Simulation summary

r2SCAN run on shandite-type Pd₃Tl₂S₂ finished: cell volume per atom = 20.2 Å3/atom
r2SCAN+U run on ferrous titanate (Cc) finished: cell volume per atom = 10.5 Å3/atom; vs lab value: FeTiO3 (R-3): volume = 10.53 Å³/atom (diffraction)
r2SCAN run on CoIr₃ (Pm3̄m) finished: cell volume per atom = 13.5 Å3/atom
r2SCAN run on Cu₄ZrTe₄ (I4̄2m) finished: cell volume per atom = 24.9 Å3/atom
r2SCAN+rVV10 run on Zn₂TaN₃ (Cmc2₁) finished: cell volume per atom = 12.5 Å3/atom
r2SCAN run on SrCa₃Ag₄ (Pmm2) finished: cell volume per atom = 28.0 Å3/atom
r2SCAN+rVV10 run on Bi11In20WSe48 (P1) finished: cell volume per atom = 28.3 Å3/atom
r2SCANh run on Cu₁₆WMo₇O₃₂ (I222) finished: cell volume per atom = 14.8 Å3/atom